Mo₂RhNiAl₄ (R3̄m), at a pressure of 8 GPa
functional: WC
average DOS within approximately ±0.2 eV of the Fermi level: 1.064 states/eV per atom

HfF₂I₂ (Cmmm), uniaxial strain ∥ [100]: +0.8%
functional: PBE+D3(BJ)
strain energy: 0.719 meV atom⁻¹
axial stress under uniaxial loading (tensile positive): 1.058 GPa

SnGeSe₂, atomically thin sheet
functional: DFT (PBEsol)
hole effective mass mh* harmonically averaged over directions: 0.137 m_e

SnSi₉ (I4̄m2), uniaxial strain ∥ [001]: -0.5%
functional: PET-MAD-S 1.6 (machine-learned potential)
average volume per atom: 21.4 Å^3/atom

CoSn (Pm3̄m)
functional: WC
average volume per atom: 15.0 Å^3/atom

Ba₂CoVO₆ (Pmm2)
functional: PET-OMat-S (machine-learned potential)
remark: without LO-TO splitting
top zone-centre optical mode: 701 1/cm

Cs2SeBr6 (Fm-3m), +1% biaxial strain in the (001) plane
functional: WC
computed Eg: 1.74 eV

Hf₃Zr₂S₃Se₇ (P3m1), -0.75% (0001) biaxial strain
functional: r2SCAN+D3(BJ)
computed Eg: 0.44 eV

Ti₃Cu₂Ag (Pmmn)
functional: MACE-MPA-0 (machine-learned potential)
remark: without LO-TO splitting
top zone-centre optical mode: 291 1/cm

CoNi₂Cu₂ (R3̄m)
functional: r2SCAN meta-GGA
average DOS within approximately ±0.2 eV of the Fermi level: 0.796 states/eV per atom
spin polarisation near the Fermi level: -64.12 %
largest single-site spin moment (m_max): 1.935 μ_B

ScBiFe₂O₆ (R3), ferromagnetic configuration
functional: vdW-DF-cx
average DOS within approximately ±0.2 eV of the Fermi level: 0.512 states/eV per atom
spin polarisation near the Fermi level: -99.85 %
largest single-site spin moment (m_max): 3.606 μ_B

CaZrRh2In10 (Pmmm), -3.6% uniaxial strain along [001]
functional: PET-MAD-S 1.6 (machine-learned potential)
strain energy: 8.965 meV atom⁻¹
axial stress under uniaxial loading (tensile positive): -3.553 GPa

Y2TiSiO7 (Cm)
functional: r2SCAN meta-GGA
average electron effective mass: 2.98 m_e

Ge₂BiSb₃Te₈ (Pm), +1.5% (001) biaxial strain
functional: rev-vdW-DF2
unit-cell parameter a: 7.569 Å
b-axis length: 4.359 Å
unit-cell parameter c: 13.82 Å
density: 6.448 g/cc
average nearest-neighbor distance: 3.000 Å
min. Ge–1NN distance: 2.866 Å

TaWMo₂S₈ (P6̄m2)
functional: GFN1-xTB (tight binding)
remark: without LO-TO splitting
top zone-centre optical mode: 441 1/cm

HgZn3S2Se2 (Cm)
functional: Stillinger-Weber (force field)
bulk elastic modulus: 73 GPa

ZnSnO3 (R3c), +2% biaxial strain in the (0001) plane
functional: DFT (PBE)
remark: doubtful
hole effective mass mh* harmonically averaged over directions: 2.762 m_e

HfTi3Si2Ge2 (Pmmm)
functional: r2SCAN meta-GGA
ΔEf: -0.46 eV/atom

MnCoSn₂ (P6/mmm)
functional: DFT (PBEsol)
largest single-site spin moment (m_max): 2.180 μ_B

InSbS3, sheet, on the lattice of BiSbS3
functional: HSE06 hybrid DFT
remark: doubtful
electron affinity χ: 5.26 eV

WNb (Pm3̄m)
functional: PET-MAD-S 1.6 (machine-learned potential)
average volume per atom: 17.0 Å^3/atom

YSc2BN4 (I-4m2)
functional: DFT (PBEsol)
average volume per atom: 11.2 Å^3/atom

silicon dioxide (SiO₂) (Ima2), under biaxial strain of +1.5% in the (001) plane, other dimensions fixed
functional: DFT (PBEsol)
remark: doubtful
hole effective mass mh* harmonically averaged over directions: 4.253 m_e

Li₈S₃O (Pm3̄m)
functional: DFT (PBE)
computed Eg: 3.03 eV

Ru₂CoNi (R3̄m)
functional: revPBE
remark: doubtful: it includes the strain energy of another functional's geometry
ΔEf: 0.21 eV/atom

TiNbRu₂ (P4/mmm)
functional: r2SCAN+SOC
average DOS within approximately ±0.2 eV of the Fermi level: 0.670 states/eV per atom
Fermi velocity averaged over the Fermi surface: 3.788 10⁵ m/s

LuHf₂Zr (Pmm2)
functional: r2SCAN meta-GGA
computed Eg: 0.00 eV

alpha-cobalt
functional: DFT (PBE)
unit-cell parameter a: 2.488 Å
unit-cell parameter c: 4.024 Å
density: 9.072 g/cc
average nearest-neighbor distance: 2.472 Å
measured: a = 2.507, c = 4.069 Å (293 K), density 8.8 g/cm³ (hcp, 298 K)

AlB₃N₄ (Pmm2), at a pressure of 0.5 GPa
functional: GFN1-xTB (tight binding)
remark: doubtful: it relaxed to a cell whose proportions differ from the given one's by over 8%
hole effective mass mh* harmonically averaged over directions: 1.349 m_e

PTO (PbTiO₃) (Amm2)
functional: PET-OMat-S (machine-learned potential)
average volume per atom: 13.0 Å^3/atom
measured: PbTiO3 (P4mm): volume 12.67 Å³/atom (158 K, diffraction)

Hf₃TiO₈ (Pmm2)
functional: BLYP
hole effective mass mh* harmonically averaged over directions: 1.587 m_e

TlNaLi2Cl6 (Pmm2), at 4.5 GPa
functional: r2SCAN meta-GGA
computed Eg: 0.95 eV